Within LAK, Ru2TiGe (space group Fm-3m) is found to have a volume of 14.2 Å³/atom.
As measured, IrV (Cmmm) has a volume of 13.67 Å³/atom (diffraction). Within r²SCAN+rVV10, α-IrV is found to have a volume of 13.5 Å³/atom.
When NiNb2O6 (Pbcn) is measured, the volume is 11.09 Å³/atom (diffraction). NiNb2O6 (space group Pbcn) was studied in r²SCAN+D3, where its volume equals 11.0 Å³/atom.
In experiments on Ba4Ga4SnSe12 (P-421c), the volume is 28.69 Å³/atom (153 K, diffraction). Ba4Ga4SnSe12 (space group P-421c) was studied in B3LYP, where its volume equals 31.5 Å³/atom.
Experiment gives IrSb3 (Im-3) a volume of 24.73 Å³/atom (diffraction). Within r2SCAN, IrSb3 (space group Im-3) is found to have a volume of 25.4 Å³/atom.
As measured, MgTe (P63mc) has a volume of 32.42 Å³/atom (diffraction). Within PET-OMat (a learned potential that was trained on PBE), at its own relaxed structure and not DFT's, wurtzite magnesium telluride is found to have a volume of 34.5 Å³/atom.
In experiments on LaS (Fm-3m), the volume is 25.08 Å³/atom (diffraction). Within HSE06+D3, rock-salt lanthanum monosulphide is found to have a volume of 24.0 Å³/atom.
In the lab, MoO3 (Pnma) shows a volume of 12.68 Å³/atom (293 K, diffraction). alpha-molybdic oxide was studied in vdW-DF2, where its volume equals 13.8 Å³/atom.
Measurements on La2O3 (Ia-3) find a volume of 18.62 Å³/atom (diffraction). Within r2SCAN, hexagonal lanthanum(III) oxide (space group P-3m1, No. 164) is found to have a volume of 16.4 Å³/atom.
In experiments on NaScSe2O6 (Pnma), the volume is 14.24 Å³/atom (298 K, diffraction). Within vdW-DF-cx, NaScSe2O6 (space group Pnma, No. 62) is found to have a volume of 14.2 Å³/atom.
When PdLu (Pm-3m) is measured, the volume is 20.04 Å³/atom (diffraction). Within PBE+D3, CsCl-type PdLu is found to have a volume of 19.6 Å³/atom.
Experimentally, MnO (Fm-3m) has a volume of 10.98 Å³/atom (diffraction). Within rVV10, rock-salt MnO (space group Fm-3m) is found to have a volume of 11.0 Å³/atom.
As measured, GaCr3 (Pm-3n) has a volume of 12.58 Å³/atom (diffraction). A15 GaCr3 was studied in PBE0, where its volume equals 15.5 Å³/atom.
As measured, Ce2O3 (P321) has a volume of 15.80 Å³/atom (diffraction). hexagonal cerous oxide was studied in MS2, where its volume equals 15.5 Å³/atom.
Measurements on YNi (Pnma) find a volume of 20.34 Å³/atom (diffraction). Within HSE06+D3, FeB-type YNi (space group Pnma) is found to have a volume of 18.8 Å³/atom.
As measured, Ga2O3 (C2/m) has a volume of 10.44 Å³/atom (273 K, diffraction). beta-gallia was studied in vdW-DF2, where its volume equals 11.5 Å³/atom.